Ge2N2O [Cmc21]
functional: PBEsol
lattice constant a: 9.344 Å
lattice constant b: 5.783 Å
lattice constant c: 5.127 Å
density: 4.538 g/cm³
expt.: a = 9.312, b = 5.755, c = 5.105 Å (time-of-flight neutron diffraction, on the paper's own axes)

SnWO5 [Pm], +0.5% biaxial strain in the (001) plane
functional: PET-OMat-S (machine-learned potential)
energy relative to the unstrained cell: 0.648 meV/atom
mean in-plane stress, positive in tension: 1.471 GPa

Ti3VSi2Ge2 [Pmmm]
functional: TPSS
remark: doubtful: it includes the strain energy of another functional's geometry
energy of formation: -0.48 eV/atom

GaAl2AsSb2 [Pm]
functional: PET-OMat-S (machine-learned potential)
elastic Debye temperature: 289.4 K

Be2TaScGe2 [P-3m1], at 4 GPa
functional: PBEsol
computed band gap: 0.00 eV

VNbO4 [Cmmm], -0.5% biaxial strain in the (001) plane
functional: PBEsol
computed band gap: 0.00 eV

InGa₃N₃Sb [Pmm2], uniaxial strain ∥ [100]: +1.6%
functional: PBE+D3(BJ)
computed band gap: 0.00 eV

GdYN₂ [P6̄m2]
functional: PBEsol
remark: without LO-TO splitting
top optical phonon: 421 cm-1

SnGeSi₂O₈ [Imm2], uniaxial strain ∥ [010]: +0.5%
functional: HSE06@PBE
computed smallest direct gap: 4.625 eV

Sc₂TaNbO₈ [C2]
functional: MACE-MPA-0 (machine-learned potential)
remark: without LO-TO splitting
top optical phonon: 785 cm-1

Mg2CdO3 [Immm]
functional: PBE
density: 5.214 g/cm³
mean distance to the nearest neighbour: 2.134 Å
lattice constant a: 3.118 Å
lattice constant b: 4.502 Å
lattice constant c: 9.484 Å
mean distance from the Cd site to its 6 nearest neighbours: 2.321 Å

Ga₃P₂As [P3m1]
functional: PBEsol
computed band gap: 0.88 eV

CuBiOTe [P4/nmm]
functional: PBE
volume: 20.1 Å³/atom

TiHfCN [R3m], +3% uniaxial strain along [0001]
functional: PBE
computed band gap: 0.00 eV

Ba2ZnWO6 [Fm-3m], +1.2% uniaxial strain along [110]
functional: WC
computed smallest direct gap: 3.022 eV

CuPt-ordered InAlP₂ [R3m]
functional: LDA
volume: 22.3 Å³/atom